Hf₂N₂Po (space group C2/c)
functional: DFT-HSE06
net magnetic moment μ: 0.00 Bohr magnetons per atom

yttrium copper oxide (Y₂Cu₂O₅) (space group Pna2₁)
functional: r²SCAN+U+rVV10
calculated min. direct gap: 2.08 eV

GaZn₂PN₄ (space group P2₁)
functional: DFT-HSE06
calculated energy band gap: 3.93 eV

RuOF₂ (space group Cmmm)
functional: DFT-r2SCAN
net magnetic moment μ: 0.00 Bohr magnetons per atom

Sr₇NaGe₈O₂₄ (space group Pm3̄m), neutral oxygen-site vacancy, O-rich
functional: DFT-r2SCAN
energy of formation: 0.29 eV

Si₅P₃H (space group R3m)
functional: DFT-r2SCAN
net magnetic moment μ: 0.00 Bohr magnetons per atom

Sn₃Zn₁₄Mg₄PbTe₂O₃₂ (space group C2), zinc-site lithium
functional: the study of a defect (r²SCAN, against HSE06's band edges, with one trapped carrier's self-interaction removed)
impurity formation energy for a Fermi level at the center of the band gap: 0.56 eV

Ba2NiH4 (space group Pnma), (001) surface, no spin
functional: r²SCAN+rVV10
specific surface energy: 0.63 J/m²

CsLi3Pt8Al16 (space group R-3m)
functional: r²SCAN, with faces that a learned potential relaxed and DFT didn't
nanoparticle formation energy ΔEf at a size of 5 nm, using slab models relaxed only with a machine-learned interatomic potential: -0.741 eV/atom

BiAs₃O₆ (space group P2₁2₁2₁)
functional: DFT-r2SCAN
formation energy from the elements: -1.26 eV/atom

BaSc₄RuIr₃ intermetallic (space group P4/nmm), (001)-oriented surface
functional: DFT-r2SCAN
specific surface energy: 0.23 J/m²

Mg2ZnBeTe4 (space group I-4)
functional: DFT-r2SCAN
calculated density: 4.47 g/cm3
ΔE vs. competing phases: 27 meV per atom
cohesive energy of the solid: 2.98 eV/atom

VCr₂ intermetallic (space group I4/mmm), (100)-oriented surface
functional: DFT-r2SCAN
work function: 3.59 eV

In₄CdAs₄S (space group R3m)
functional: DFT-HSE06
calculated energy band gap: 0.48 eV

alpha-ZnP₂ (space group P4₃2₁2)
functional: DFT-r2SCAN
V/N: 19.6 Å³/atom
experiment: volume = 19.82 Å³/atom (diffraction)

ZnBe4Se5 (space group P21)
functional: DFT-r2SCAN
ε∞ (r2SCAN): 5.76

GaAgSi₃H₂Br₂Cl (space group P1̄)
functional: DFT-r2SCAN
calculated density: 3.45 g/cm3
ΔE vs. competing phases: 62 meV per atom
cohesive energy of the solid: 3.21 eV/atom

MgSb₂O₆ (space group P321)
functional: DFT-HSE06
calculated min. direct gap: 4.12 eV
experiment: MgSb2O6 (P42/mnm): optical gap = 4.3 eV (powder, optical)

Sm2MnRhO6 (space group P21/c)
functional: DFT-r2SCAN
remark: 4f moments left out
net magnetic moment μ: 0.00 Bohr magnetons per atom

bismuth iron chloride (BiFeCl₄) (space group P4/nnc)
functional: DFT-r2SCAN
bulk modulus: 8 GPa

Cs₅As₃O₁₀ (space group P4₁2₁2)
functional: DFT-r2SCAN
bulk modulus: 26 GPa

CaGeO3 (space group I41/a)
functional: DFT-r2SCAN
interband spacing to the next-higher band at the electron band edge: 1.78 eV
smallest separation ΔE_min to the next band for near-edge hole states: 0.00 eV
hole effective mass in the lightest direction: 6.20 m₀
maximum eigenvalue of the hole effective-mass tensor: 16.14 m₀
energy separation between the VBM and the opposite-spin valence band edge: 0.00 eV
splitting between the top two valence bands at the VBM: 0.00 eV

ordered SnTe₀.₅Se₀.₅ (space group R3̄m)
functional: r²SCAN+rVV10
net magnetic moment μ: 0.00 Bohr magnetons per atom

Si₃P₄ (space group I4̄2m)
functional: the study of doping limits (r²SCAN, against HSE06's band edges)
p-type doping limit relative to the valence band maximum: 0.03 eV
n-type pinning energy below the CBM: -1.09 eV

cadmium titanium selenide (Cd₁₄TiSe₁₆) (space group Pma2)
functional: DFT-HSE06
calculated energy band gap: 1.82 eV

garnet-type Lu₂Ca₃Ge₃O₁₂
functional: DFT-r2SCAN
calculated density: 5.68 g/cm3
ΔE vs. competing phases: -37 meV per atom
cohesive energy of the solid: 5.95 eV/atom

Sc₁₄Rb₄Se₁₄S₇ (space group C2/m)
functional: DFT-r2SCAN
formation energy from the elements: -1.98 eV/atom

sodium bismuth sulfide (NaBi₄S₇) (space group P3̄m1)
functional: r²SCAN+rVV10
remark: the magnetic order is undecided
net magnetic moment μ: 0.06 Bohr magnetons per atom

Rb4MgO3 (space group P21/c)
functional: r²SCAN+rVV10
calculated min. direct gap: 2.56 eV

indium selenide (In₂Se) (space group P3̄m1)
functional: r²SCAN+D4
shear elastic modulus: 18 GPa
modulus of elasticity: 45 GPa

Cd₂Mg₂TeS₃ (space group Pmn2₁), (010)-oriented surface
functional: r²SCAN+rVV10
IP: 6.24 eV

potassium barium fluoride (K₂Ba₅F₁₂) (space group R3̄m)
functional: r²SCAN+rVV10
calculated density: 4.32 g/cm3
ΔE vs. competing phases: 30 meV per atom
cohesive energy of the solid: 5.17 eV/atom